First-principles data

Compound  Space group  Theory  Volume per atom [Å3/atom]  observed
LaAg6Zn2  P4/mmm, tetragonal  r2SCAN  19.2  -
hcp La  P63/mmc, hexagonal  r2SCAN  38.0  La (Fm-3m): volume = 37.03 Å³/atom (diffraction)